First-principles data

Calculations on BaIrSiO6 in No. 149 (-1% uniaxial strain along [11-20]) with SevenNet-l3i5 (machine-learned potential) yield a cell volume per atom of 14.1 Å³ per atom.
Calculations on MgZnO2 in No. 141 (-2.25% biaxial strain in the (001) plane) with rigid-ion Morse (force field) yield a cell volume per atom of 9.0 Å³ per atom.
Calculations on In3Al2GaP6 in C2/m with r²SCAN yield a cell volume per atom of 18.5 Å³ per atom.
With r2SCAN+D3(BJ), we obtain for InS in No. 12 a cell volume per atom of 26.5 Å³ per atom. As measured, InS (Pnnm) has a volume of 23.29 Å³/atom (diffraction).